DFT results

Within PBE+U, GaAl$_{3}$Cu$_{4}$O$_{8}$ in P$\bar{3}$m1, trigonal is found to have a calculated direct band gap of 2.851 eV. Ti$_{3}$N$_{2}$O$_{3}$ in Cm, monoclinic (under biaxial strain of -1% in the (010) plane) was studied in r²SCAN, where its calculated direct band gap equals 2.114 eV. Within GW (G0W0 from PBE), GeSiN$_{2}$O in Cm, monoclinic is found to have a calculated direct band gap of 5.339 eV. Within GW (G0W0 from PBE), ordered Hf$_{0.5}$Ti$_{0.5}$Cl$_{4}$ in P2, monoclinic is found to have a calculated direct band gap of 5.033 eV. SnC7 in P-43m was studied in PBE+D3(BJ), where its calculated direct band gap equals 1.482 eV. ordered Sn$_{0.2}$Si$_{0.8}$ in Cm, monoclinic (under biaxial strain of +0.5% in the (010) plane) was studied in HSE06@PBE, where its calculated direct band gap equals 1.033 eV. Within vdW-DF, BiLaLi$_{2}$S$_{4}$ in C2/m, monoclinic is found to have a calculated direct band gap of 2.321 eV. GeSi$_{11}$ in P3m1, trigonal was studied in GGA-PBEsol, where its calculated direct band gap equals 1.310 eV. Within HSE06@PBE, LiBiPb2O6 in R3 (-1% biaxial strain in the (0001) plane) is found to have a calculated direct band gap of 2.109 eV. NaMgBO3 in C2/c was studied in GGA-PBEsol, where its calculated direct band gap equals 3.700 eV. A sheet of ZrSe$_{2}$ (zirconium diselenide) was studied in GGA-PBEsol, where its calculated direct band gap equals 1.050 eV. GeSiO4 in Cmmm (+2.4% biaxial strain in the (001) plane, other dimensions held) was studied in vdW-DF2, where its calculated direct band gap equals 1.177 eV. Within HSE, ScGaN2 in P4/mmm is found to have a calculated direct band gap of 1.163 eV. Within GW (G0W0 from LDA), ordered Ga$_{0.5}$Al$_{0.5}$Sb in P3m1, trigonal is found to have a calculated direct band gap of 0.693 eV. ceria (CeO$_{2}$) (-1% axial strain in the [110] direction) was studied in HSE, where its calculated direct band gap equals 3.571 eV. In the lab, unstrained CeO2 (fluorite, Fm-3m) shows a smallest direct gap of 3.37 eV (powder, diffuse reflectance). LiNbO3 in R3m was studied in WC, where its calculated direct band gap equals 3.691 eV. Measurements on LiNbO3 (R3c) find a smallest direct gap of 4.12 eV (optical absorption). Within HSE, cubic perovskite RbMgF3 in Pm-3m is found to have a calculated direct band gap of 9.731 eV. Within GFN1-xTB (tight binding), a sheet of CuBr (copper(I) bromide) is found to have a calculated direct band gap of 3.128 eV. Within r2SCAN+rVV10, MgSnO$_{2}$ in P4/nmm, tetragonal is found to have a calculated direct band gap of 1.971 eV. MoWSe$_{3}$Te in P3m1, trigonal (at 4.5 gigapascals) was studied in HSE06@PBE, where its calculated direct band gap equals 1.778 eV. Within WC, Cd$_{4}$SSe$_{2}$Te in Pmm2, orthorhombic is found to have a calculated direct band gap of 0.378 eV. alpha-cadmium diphosphide was studied in PBE+D3(BJ), where its calculated direct band gap equals 1.671 eV. In the lab, CdP2 (P43212) shows a band gap of 2.02 eV (single crystal, 293 K). hexagonal LiO in P63/mmc (+1.5% biaxial strain in the (0001) plane, other dimensions held) was studied in r²SCAN, where its calculated direct band gap equals 2.866 eV. Experimentally, unstrained LiO (P63/mmc) has an optical gap of 3.0 eV (powder, 295 K, UV/Vis diffuse reflectance). Within PBE0@PBE, NbTaO$_{5}$ in Pmc2$_{1}$, orthorhombic (under biaxial strain of -0.75% in the (001) plane) is found to have a calculated direct band gap of 5.353 eV. Cs$_{2}$TiF$_{6}$ (cesium hexafluorotitanate) in P$\bar{3}$m1, trigonal was studied in HSE, where its calculated direct band gap equals 7.118 eV. Ge$_{2}$Y$_{2}$Te$_{5}$ in P$\bar{3}$m1, trigonal was studied in HSE06@PBE, where its calculated direct band gap equals 1.347 eV. ordered In$_{0.75}$Ga$_{0.25}$Te in Pm, monoclinic was studied in DFT-LDA (remark: doubtful: the gap is so narrow that the bands may be crossed or inverted), where its calculated direct band gap equals 0.097 eV. A sheet of AlAuSe$_{2}$ was studied in PBE0@PBE, where its calculated direct band gap equals 2.117 eV. ordered HfS$_{0.5}$Se$_{1.5}$ in P3m1, trigonal (under biaxial strain of -0.5% in the (0001) plane) was studied in B3LYP, where its calculated direct band gap equals 2.350 eV. As measured, unstrained HfS0.5Se1.5 (alloy, P-3m1) has a band gap of 1.35 eV (300 K, optical absorption edge). Within HSE06@PBE, a sheet of GaSe (gallium selenide) is found to have a calculated direct band gap of 2.689 eV. CdMgNF in P3m1, trigonal (under biaxial strain of +3% in the (0001) plane) was studied in HSE, where its calculated direct band gap equals 0.332 eV. Mo2SeTe3 in P3m1 (+1.5% biaxial strain in the (0001) plane, other dimensions held) was studied in SCAN, where its calculated direct band gap equals 0.734 eV.